{"compound": "Mg₂ZnCdTi₂O₈", "space_group": "Imm2, #44", "method": "HSE06", "computed direct gap E_g,dir [eV]": 3.964}
{"compound": "ordered Sr₀.₇₅Ca₀.₂₅Br₂", "space_group": "I4/mmm, #139", "system": "+1.5% uniaxial deformation along [001]", "method": "B1WC", "computed direct gap E_g,dir [eV]": 5.143}
{"compound": "AlIn₃P₃Sb", "space_group": "Pm, #6", "system": "-1.2% uniaxial deformation along [100]", "method": "PBE0", "computed direct gap E_g,dir [eV]": 1.598}
{"compound": "SrMg2H6", "space_group": "P-31m", "system": "-0.75% biaxial strain in the (11-20) plane", "method": "r²SCAN", "computed direct gap E_g,dir [eV]": 3.422}
{"compound": "Cd₂HgZnTe₄", "space_group": "P3m1, #156", "system": "applied [0001]–[112̄0] shear of +4.5%", "method": "HISS", "computed direct gap E_g,dir [eV]": 1.309, "E_strain [meV/atom]": 3.171, "shear stress component [GPa]": 0.680}
{"compound": "CdZnIn4O8", "space_group": "F-43m", "method": "LDA", "computed direct gap E_g,dir [eV]": 1.088}
{"compound": "CuGa₂AsTe₂", "space_group": "I4̄m2, #119", "method": "SCAN+rVV10", "remark": "doubtful: the gap is so narrow that the bands may be crossed or inverted", "computed direct gap E_g,dir [eV]": 0.108}
{"compound": "Rb₂AgIrCl₆", "space_group": "P3̄m1, #164", "method": "SCAN", "computed direct gap E_g,dir [eV]": 2.437}
{"compound": "Cs₂ZnGeTe₄", "space_group": "I4̄2m, #121", "method": "r²SCAN", "computed direct gap E_g,dir [eV]": 1.401}
{"compound": "Ba₃Sb₂O₈", "space_group": "R3̄m, #166", "system": "-1.2% equibiaxial strain in (0001)", "method": "DSH", "computed direct gap E_g,dir [eV]": 6.479}
{"compound": "InMoO₄F", "space_group": "C2/m, #12", "system": "+3% uniaxial deformation along [001]", "method": "DD-r2SCANH", "computed direct gap E_g,dir [eV]": 7.491}
{"compound": "NbPtAl", "space_group": "F4̄3m, #216", "method": "LDA", "remark": "doubtful: the gap is so narrow that the bands may be crossed or inverted", "computed direct gap E_g,dir [eV]": 0.106}
{"compound": "AsOF", "space_group": "P1̄, #2", "system": "under 2 GPa pressure", "method": "v2-sregTM", "computed direct gap E_g,dir [eV]": 4.036}
{"compound": "Rb2CdZrO4", "space_group": "I-4", "method": "HSE06", "computed direct gap E_g,dir [eV]": 4.473}
{"compound": "K₂SnGeBr₆", "space_group": "R3, #146", "method": "LDA", "computed direct gap E_g,dir [eV]": 1.006}
{"compound": "Mg₃BeN₂O", "space_group": "P4/mmm, #123", "method": "HSE06", "computed direct gap E_g,dir [eV]": 2.554}
{"compound": "ordered In₀.₈Al₀.₂As", "space_group": "I4̄, #82", "method": "DD-r2SCANH", "computed direct gap E_g,dir [eV]": 0.937}
{"compound": "Sc₃Y₂GaN₆", "space_group": "P6̄m2, #187", "method": "SCAN", "computed direct gap E_g,dir [eV]": 1.654}
{"compound": "AsSBr", "space_group": "P6₃mc, #186", "method": "rev-vdW-DF2", "computed direct gap E_g,dir [eV]": 1.593}
{"compound": "CsAgO₂", "space_group": "C2/c, #15", "system": "cell parameters taken from RbAgO₂", "method": "HSE06", "computed direct gap E_g,dir [eV]": 3.022}
{"compound": "Na2BiInS4", "space_group": "P2/m", "method": "HSE06", "computed direct gap E_g,dir [eV]": 2.705, "hole effective mass m_h* harmonically averaged over directions [m₀]": 0.813}
{"compound": "ordered W₀.₅Mo₀.₅Se₂", "space_group": "Cm, #8", "experiment": "W0.5Mo0.5Se2 (alloy, P63/mmc): smallest direct gap 1.56 eV (optical absorption at room temperature)", "method": "HSE06+D3", "computed direct gap E_g,dir [eV]": 1.853}
{"compound": "ZrSnO₄", "space_group": "I4̄m2, #119", "method": "TM", "computed direct gap E_g,dir [eV]": 3.560}
{"compound": "InGaAl₃N₅", "space_group": "Imm2, #44", "method": "PBEsol+D3(BJ)", "computed direct gap E_g,dir [eV]": 1.866}